First-principles data

PBEsol gives LuPd2Sb2Zr (space group P-3m1) a formation energy per atom of -0.82 eV per atom.
PBEsol gives MgS2Se2Zn3 (space group R-3m) a frequency of the lowest Γ-point optical mode (negative values denote imaginary frequencies) of -34.36 cm^-1.
LDA gives AsCa2La4NSn2 (space group I4/mmm) a density of states within about 0.2 eV of the Fermi energy of 0.645 states/eV per atom.
HSE06 gives ordered Ta0.75Nb0.25W (space group P4/mmm) a density of states within about 0.2 eV of the Fermi energy of 0.648 states/eV per atom, a Hill shear modulus of 54.05 GPa, an aggregate Young's modulus Y (VRH) of 151.6 GPa, a stiffness matrix element C11 of 367.8 GPa, a stiffness matrix element C12 of 196.4 GPa and a stiffness matrix element C13 of 207.5 GPa.
HISS gives Ag2Zn2In2Te3Se3 (space group P1) (remark: doubtful) a harmonic average of the effective mass of holes over crystal directions of 0.286 mₑ.
r2SCAN+rVV10+SOC predicts that Ag4HfSTe3 (space group Cm) has an atomic volume of 27.8 Å³/atom.
PET-MAD-S 1.6 (machine-learned potential) predicts that Hf2N (dihafnium nitride) (space group P42/mnm) has an atomic volume of 15.3 Å³/atom.
MACE-MPA-0 (machine-learned potential) gives BaCo2F6 (space group P-31m) (+2.4% uniaxial strain parallel to [11-20]) a frequency of the lowest Γ-point optical mode (negative values denote imaginary frequencies) of 79.69 cm^-1.
optPBE-vdW gives GaPdRhZn (space group Cmm2) an atomic volume of 14.4 Å³/atom.
BEEF-vdW predicts that CuGaMg2S4 (space group I-42m) has a formation energy per atom of -1.07 eV per atom.
r2SCAN gives AsCdInS (space group R3m) a harmonic average of the effective mass of holes over crystal directions of 0.121 mₑ.
PBEsol predicts that GeLiRh2 (space group Fm-3m) (using the LiCu2Ge cell parameters) has a density of states within about 0.2 eV of the Fermi energy of 0.248 states/eV per atom, a mean Fermi speed of 8.626 10⁵ m/s, a directionally averaged bare plasma frequency of 6.300 eV and a direction-averaged ρλ of 10.86 10⁻¹⁶ Ω m².
r2SCAN+D3(BJ) predicts that Br6Cu2Te (space group R-3) (-1.2% uniaxial strain parallel to [1-100]) has an atomic volume of 27.8 Å³/atom.
r2SCAN gives Cu3Ni3Sn2 (space group Fmmm) ((100) plane strained biaxially by +1.5%) (remark: without LO-TO splitting) a maximum zone-center phonon frequency (no LO-TO splitting) of 246 cm^-1.
r2SCAN gives PS2Y3 (space group Immm) an atomic volume of 21.7 Å³/atom.
PBEsol gives AlCuRh2 (space group P4/mmm) (remark: doubtful: differences from other cells or methods may come from unequal k-meshes, smearings or other settings) a frequency of the lowest Γ-point optical mode (negative values denote imaginary frequencies) of 96.31 cm^-1.
revM11 gives CaHfNa2Te4 (space group P2/m) (4 GPa) a computed minimum vertical band gap of 5.027 eV.
HSE06 gives LaPtNiZn (space group R3m) (remark: doubtful: differences from other cells or methods may come from unequal k-meshes, smearings or other settings) a frequency of the lowest Γ-point optical mode (negative values denote imaginary frequencies) of 76.56 cm^-1.
PBEsol+DMFT gives YNi (space group Pm-3m) (on the lattice of YPt) a maximum long-time d-shell magnetic moment in the paramagnetic phase of 0.094 μB, a largest instantaneous d-shell magnetic moment of 1.014 μB and a mass enhancement m*/m of 1.254.
HISS gives Mo3Rh (space group Fm-3m) (remark: without LO-TO splitting) a maximum zone-center phonon frequency (no LO-TO splitting) of 202 cm^-1.
rev-vdW-DF2 predicts that SbN (antimony mononitride) (space group C2/m) (remark: doubtful) has a unit-cell edge length c of 8.936 angstrom.
r2SCAN+D3(BJ) gives Ga2Ge2O7 (space group Fd-3m) an average electronic part of the relative permittivity of 4.383, a polarization-averaged long-wavelength refractive index of 2.093 and a n_e − n_o of 0.000.
HSE06 predicts that Cu8O3Se (space group F-43m) has an atomic volume of 15.6 Å³/atom.
HSE06+D3 gives Bi2OS2 (space group P4/nmm) a frequency of the lowest Γ-point optical mode (negative values denote imaginary frequencies) of 15.91 cm^-1.
optB88-vdW gives CaF2-type nickel disilicide (shear strain of +6.75% between the [110] and [001] directions) (remark: without LO-TO splitting) a maximum zone-center phonon frequency (no LO-TO splitting) of 324 cm^-1.
HISS gives V4AuSiC2 (space group P-6m2) an atomic volume of 11.5 Å³/atom.
Measurements on unstrained BeO (P63mc) find a band gap of 10.59 eV (ground-state structure, not zinc-blende). PBEsol gives wurtzite beryllia ((10-10) plane strained biaxially by +2%) a computed minimum vertical band gap of 7.056 eV.
MS0 predicts that CHf3N3Ti (space group Pmmm) has an atomic volume of 11.2 Å³/atom.
In the lab, MnRu2Sb (Fm-3m) shows an ordered moment of 4.4 μB (for Mn, neutron diffraction). PBEsol+SOC gives MnRu2Sb (space group Fm-3m) a density of states within about 0.2 eV of the Fermi energy of 0.659 states/eV per atom, a largest local magnetic moment (spin contribution) of 3.459 μB and a magnitude of the largest atomic orbital magnetic moment of 0.035 μB.
BLYP predicts that AuPSr2 (space group Fm-3m) has a harmonic average of the effective mass of holes over crystal directions of 0.217 mₑ, a Hill shear modulus of 27.48 GPa, an aggregate Young's modulus Y (VRH) of 69.18 GPa, a stiffness matrix element C11 of 109.9 GPa and a stiffness matrix element C12 of 16.79 GPa.
HSE06 predicts that Ga2In2NSb3 (space group P3m1) (shear strain of +2.4% between the [11-20] and [0001] directions) has a computed band-gap energy of 0.00 eV.
HSE06 gives C3TaV2 (space group P-6m2) a net magnetic moment μ of 0.42 μB per atom.